DFT results

Formula, Symmetry, Case, Method, Remark, Result, expt.
ordered PbS0.5Se0.5, R-3m, "(10-10) surface plane, 6.1 Å thick", LDA, doubtful: it includes the strain energy of another functional's geometry, surface energy 0.6 J/m2, -
ordered In0.5Al0.5P, P-4m2, "(100) surface plane, 18.0 Å thick", optB86b-vdW, -, IP 5.4 eV, -
GeC, P6_3/mmc, "2D form, 4 ML", LDA, -, cleavage energy 0.2 J/m2, -
Mo3S5Se, Cm, -, PET-OMAD-S+D3(BJ) (machine-learned potential), -, formation enthalpy -1.0 eV per atom, -
OsRu3B8, Amm2, -, LDA, -, a 4.606 Å; b-axis lattice constant 5.670 Å; cell length c 8.023 Å, -
NiSi, -, "(010)-cut slab, about 8 Å thick, with palladium in place of the outermost nickel", GGA-PBEsol, -, mean nearest-neighbour (NN) spacing 2.323 Å; thickness between the outermost atoms 6.706 Å; substituent–host NN distance in the slab 2.327 Å, -
Li2NbBiO6, R3, "Pb substituting for Li (site 1 of 2), 1 in 14", GGA-PBE, -, theoretical widest band gap in the vicinity of the Fermi level 0.585 eV; theoretical highest occupied to lowest unoccupied eigenvalue gap 0.000 eV, -
galena (PbS), Fm-3m, "(110) surface plane, 10.6 Å thick", HSE, -, E_vac − E_CBM 4.1 eV, PbS (Fm-3m): electron affinity = 4.6 eV (300 K)
ordered W0.5Mo0.5Ge, P-3m1, "(10-10) surface plane, 8.2 Å thick", MACE-MPA-0 (machine-learned potential), -, surface energy 1.8 J/m2, -
BeZnSe2, P3m1, "(11-20) surface plane, 3.9 Å thick", HSE06@PBE, -, IP 6.9 eV, -
2H-WTe2, -, "2D form, 3 ML", rVV10, -, IP 4.8 eV, -
K3RbPd6Te8, C2, -, MACE-MPA-0 (machine-learned potential), -, formation enthalpy -0.6 eV per atom, -
LiSc, C2/m, -, optB86b-vdW, -, electronic density of states near the Fermi level (within about 0.4 eV) 1.328 states/eV per atom, -
NbTaSi2, Amm2, "(010) surface, 4.9 Å film", GGA-PBE, -, electronic density of states near the Fermi level (within about 0.2 eV) 0.734 states/eV per atom, -
Nb2P2SeS, C2, -, r²SCAN, -, theoretical band gap 0.0 eV, -
SrCd2Sb2, P-3m1, -, GGA-PBEsol, -, average volume per atom 30 Å³ per atom, volume = 30.04 Å³/atom (diffraction)
Zr2N, P4_2/mnm, "(100) surface plane, 10.7 Å thick", LDA, doubtful: it includes the strain energy of another functional's geometry, surface energy 2.9 J/m2, -
LaRu2P2, I4/mmm, "(101) surface plane, 3.8 Å thick", PW91, -, E_vac − EF 4.5 eV, -
Fe3Co2Ni7, P2/m, -, r²SCAN, -, magnetic moment per atom 1.4 μB/atom, -
TiSiC2, P3m1, "neutral Ti-on-Si antisite (site 2 of 2), under -1.5% of biaxial strain in the (0001) plane (on the ordered crystal's own axes), 32-atom cell, from the pure elements", SevenNet-0 (machine-learned potential), -, formation energy 0.3 eV, -
CsCl-type CoTi, -, "(110) surface plane, 4.2 Å thick", GGA-PBE, doubtful, electronic density of states near the Fermi level (within about 0.2 eV) 0.985 states/eV per atom, -
Fe2Ni, Cmme, "(110) surface, 5.8 Å film", GGA-PBEsol, -, magnetic moment per atom 2.0 μB/atom, -
ZrSiC2, P3m1, -, PET-OMAD-S (machine-learned potential), -, average volume per atom 13 Å³ per atom, -
NaCl-type SnSe, -, "(001) surface plane, 9.1 Å thick", GGA-PBE, -, mean nearest-neighbour (NN) spacing 2.925 Å; distance between the top and bottom atomic planes of the slab 5.892 Å; minimum distance between any two atoms 2.904 Å, -